Calculated properties

PtFe2Sr3O9 [P-3m1] was studied in r²SCAN, where its mean field temperature equals 745 K and its Curie Weiss temperature equals 744 K.
β-hafnium nitride iodide was studied in HSE06 + SOC, where its undoped conductivity over relaxation time (a, 600 K) equals 3.6e-05 ×10¹⁸ per Ω m s and its undoped conductivity over relaxation time (c, 600 K) equals 3.2e-06 ×10¹⁸ per Ω m s.
The 197Au Mössbauer parameters of Bi8Au3Ni [R-3] was studied in r²SCAN+rVV10, where its quadrupole splitting (Au) equals -0.31 mm/s, its field gradient Vzz (Au) equals -2.84 ×10²¹ V/m² and its field gradient's asymmetry (Au) equals 0.46.
SnZn4Ni15 [P4/mmm] was studied in r²SCAN + SOC, where its magnetic anisotropy constant equals 0.30 MJ/m³, its magnetic anisotropy energy equals 0.030 meV per magnetic atom, its magnetic anisotropy field equals 2.3 T, its magnetic hardness parameter equals 1.87 and its bound on the energy product equals 21 kJ/m³.
The 197Au Mössbauer parameters of Au2Pd6Sc [P42/mnm] was studied in r²SCAN, where its quadrupole splitting (Au) equals -0.99 mm/s, its field gradient Vzz (Au) equals -9.28 ×10²¹ V/m² and its field gradient's asymmetry (Au) equals 0.11.
GdRuIrSi2 [I-4m2] was studied in r²SCAN, where its quadrupole coupling size (Ru) equals 15.2 MHz, its highest NQR line (Ru) equals 4.55 MHz, its field gradient Vzz (Ir) equals 10.4 ×10²¹ V/m², its field gradient's asymmetry (Ir) equals 0.00, its quadrupole coupling size (Ir) equals 205 MHz and its highest NQR line (Ir) equals 102 MHz.
Within G0W0@HSE06, wittichenite Cu3BiS3 (r2SCAN-optimized structure) is found to have a calculated least direct gap of 2.02 eV. Measurements on Cu3BiS3 (P212121) find a smallest direct gap of 1.18 eV (film, 80 K, optical absorption onset).
Within HSE06+D3, hcp thulium is found to have a lattice constant a of 3.481 Å and a lattice constant c of 5.591 Å. In the lab, it shows a = 3.54, c = 5.55 Å (hcp, 298 K).
Within r²SCAN, swedenborgite Be4NaSbO7 (for T = 600 K) is found to have a four phonon percent of heat carrying phonons scattering of 32.
RhFeV4 [P4/mmm] was studied in r²SCAN + SOC, where its orbital moments (spins along c, Fe) equals 0.038 μB, its orbital moments (spins along c, Rh) equals -0.015 μB and its orbital moments (spins along a, Fe) equals 0.040 μB.
InBiBa2S5 [Cmc21] was studied in r²SCAN+rVV10, where its rms displacement along one axis at 298 K (Ba) equals 0.105 Å, its rms displacement along one axis at 298 K (Bi) equals 0.103 Å, its rms displacement along one axis at 298 K (In) equals 0.106 Å and its rms displacement along one axis at 298 K (S) equals 0.107 Å.
Yttrium substituting for barium in layered perovskite In2La2BaO7 (under the most favorable growth conditions for the defect) was studied in r²SCAN with HSE06 band edges, where its formation energy with Fermi level at valence band top (charge +1) equals -1.03 eV and its formation energy with Fermi level at valence band top (charge -1) equals 6.62 eV.
perovskite SrTaO2N [I4/mcm] was studied in HSE06 + SOC, where its undoped Seebeck coefficient (a, 900 K) equals -821 μV/K and its undoped Seebeck coefficient (c, 900 K) equals 192 μV/K.
PaMgNa2Se4 [P2/m] was studied in r²SCAN+rVV10, where its mean Bader basin volume (Na) equals 9.5 Å³, its mean Bader basin volume (Mg) equals 6.4 Å³, its mean Bader basin volume (Pa) equals 21.0 Å³ and its mean Bader basin volume (Se) equals 37.7 Å³.
Within r²SCAN with HSE06 band edges, GaZnAsS [R3m] is found to have a p type limit above valence band of -0.30 eV and a n type limit below conduction band of 0.31 eV.
Within r²SCAN + SOC, RhNiCr2 [P4/mmm] is found to have a magnetic anisotropy constant of -0.58 MJ/m³ and a magnetic anisotropy energy of -0.091 meV per magnetic atom.
Mn on Y's site in scheelite-type YVO4 [I41/a] was studied in r²SCAN with HSE06 band edges, where its transition level above valence band (+4/+1) equals 0.68 eV.
PtHo3 [Pnma] was studied in r²SCAN, where its field gradient Vzz (Pt) equals 28.3 ×10²¹ V/m² and its field gradient's asymmetry (Pt) equals 0.55.
Electrons in CsHSeO4 [P21/c] was studied in r²SCAN + SOC, where its Seebeck coefficient at 300 K (doping 1e+21 per cm³) equals -19 μV/K.
Within r²SCAN with HSE06 band edges, nitrogen substituting for oxygen in TiMg6O8 [Fm-3m] (24e (0.23, 0, 0)) is found to have a unpaired electrons (charge +3) of 0.00.
HgMnSe2 [R-3m] was studied in r²SCAN + SOC, where its magnetic anisotropy constant equals 0.70 MJ/m³, its magnetic anisotropy energy equals 0.40 meV per magnetic atom, its magnetic anisotropy field equals 4.7 T, its magnetic hardness parameter equals 2.48 and its bound on the energy product equals 29 kJ/m³.
AuAg2Sc [Pmmn] was studied in r²SCAN, where its field gradient's asymmetry (Ag) equals 0.17.
Within r²SCAN, Sn2Pt2Ba [C2/m] is found to have a field gradient Vzz (Pt) of -21.5 ×10²¹ V/m² and a field gradient's asymmetry (Pt) of 0.58.
platinic sulfate (Pt(SO4)2) [C2/m] was studied in r²SCAN+rVV10, where its rms displacement at 298 K (O, a) equals 0.124 Å, its rms displacement at 298 K (O, b) equals 0.147 Å and its rms displacement at 298 K (O, c) equals 0.102 Å.
Conduction-band electrons in Ca3BO3P [P63/mmc] was studied in HSE06 + SOC, where its Seebeck coefficient at 900 K (doping 1e+18 per cm³) equals -654 μV/K, its Seebeck coefficient at 900 K (doping 1e+19 per cm³) equals -459 μV/K, its Seebeck coefficient at 900 K (doping 1e+20 per cm³) equals -284 μV/K and its Seebeck coefficient at 900 K (doping 1e+21 per cm³) equals -146 μV/K.
A vanadium antisite on the calcium site in calcium metavanadate (CaV2O6) [C2/m] was studied in DD-RSH-CAM (remark: further charges may be stable), where its transition level above valence band (+3/+2) equals 0.68 eV, its transition level above valence band (+1/-1) equals 4.19 eV and its transition level below conduction band (+1/-1) equals 2.22 eV.
TaNb2Ir [P42/mmc] was studied in r²SCAN, where its field gradient Vzz (Ir) equals -4.04 ×10²¹ V/m², its field gradient's asymmetry (Ir) equals 0.52, its quadrupole coupling size (Ir) equals 79.7 MHz and its highest NQR line (Ir) equals 41.6 MHz.
Ir2PuCa2 [Immm] was studied in r²SCAN, where its field gradient Vzz (Ir) equals 20.4 ×10²¹ V/m², its field gradient's asymmetry (Ir) equals 0.32, its quadrupole coupling size (Ir) equals 403 MHz and its highest NQR line (Ir) equals 205 MHz.
Within r²SCAN, Zn3Ru [I4/mmm] is found to have a magnon bandwidth of 487 meV and a fastest magnon speed of 24 km/s.
Chromium substituting for copper in AlInCu2S4 [I-42m] was studied in DD-RSH-CAM, where its transition level above valence band (+1/0) equals 1.78 eV and its transition level below conduction band (+1/0) equals 0.63 eV.
Within r²SCAN, Sr3Y2Ge3O12 [Ia-3d] (at 300 K) is found to have a lattice thermal conductivity of 4.3 W/(m K), an isotopically pure lattice thermal conductivity of 4.3 W/(m K), a lattice thermal conductivity in 100 nm grains of 2.9 W/(m K), a lattice thermal diffusivity of 1.9 mm²/s, an isochoric heat capacity of 2.28 MJ/(m³ K) and a heat capacity weighted anharmonic linewidth percent of frequency of 1.5.
Cobalt substituting for aluminum in aluminum(III) oxide (Al2O3) [Pna21] (4a site at x = 0.18, y = 0.66, z = 0.01, growth conditions giving the lowest defect formation energy) was studied in r²SCAN with HSE06 band edges, where its formation energy with Fermi level in mid gap equals 0.27 eV.